r2SCAN+rVV10 run on zircon-type erbium vanadate finished: aggregate shear modulus = 57.9 GPa, aggregate Young's modulus = 155 GPa, orientation-averaged Poisson's ratio = 0.334, elastic constant C11 = 286 GPa, elastic constant C12 = 58.0 GPa, elastic constant C13 = 95.7 GPa; vs experimental value: C11 256.6 GPa (Brillouin scattering), C12 53 GPa (Brillouin scattering), C13 79 GPa (Brillouin scattering)